{"formula": "ZrTiSe2Te2", "sg": "P3m1, no. 156", "xc": "HSE06+D3(BJ)", "average volume per atom [Å³ per atom]": 24.1}
{"formula": "In", "sg": "I4/mmm, no. 139", "xc": "r2SCAN", "average volume per atom [Å³ per atom]": 26.0, "experimental value": "volume = 25.49 Å³/atom (diffraction)"}
{"formula": "Ge4SnTe5", "sg": "R-3m", "xc": "rev-vdW-DF2", "average volume per atom [Å³ per atom]": 29.1}
{"formula": "Se", "sg": "Cmcm, no. 63", "xc": "r2SCAN+D3(BJ)", "average volume per atom [Å³ per atom]": 29.2, "experimental value": "Se (P21/c): volume = 30.28 Å³/atom (diffraction)"}
{"formula": "rhombohedral Bi", "case": "[1-100] axis strained uniaxially by -1.5%", "xc": "BEEF-vdW", "average volume per atom [Å³ per atom]": 38.7, "experimental value": "unstrained Bi (R-3m): volume = 35.07 Å³/atom (78 K, diffraction)"}
{"formula": "Al3As2Sb", "sg": "I-4m2, no. 119", "xc": "r2SCAN", "average volume per atom [Å³ per atom]": 25.0}
{"formula": "BaAu3Ga2", "sg": "P6/mmm, no. 191", "xc": "LDA", "average volume per atom [Å³ per atom]": 20.5}
{"formula": "Mg2SeS", "sg": "P4/nmm, no. 129", "case": "superlattice period 2 + 2", "xc": "MS-PBEl", "average volume per atom [Å³ per atom]": 19.4}
{"formula": "anatase (TiO2)", "case": "[001] axis strained uniaxially by +0.8%", "xc": "r2SCAN", "average volume per atom [Å³ per atom]": 11.4, "experimental value": "unstrained TiO2 (I41/amd): volume = 11.36 Å³/atom (diffraction)"}
{"formula": "Li4BaSb2", "sg": "R-3m", "xc": "HSE06", "average volume per atom [Å³ per atom]": 24.5}
{"formula": "Cu2InGaTe4", "sg": "I-42m", "case": "+1.5% biaxial strain in the (001) plane", "xc": "r2SCAN", "average volume per atom [Å³ per atom]": 29.1}
{"formula": "HfCuZn4", "sg": "P6/mmm, no. 191", "xc": "PBEsol", "average volume per atom [Å³ per atom]": 14.6}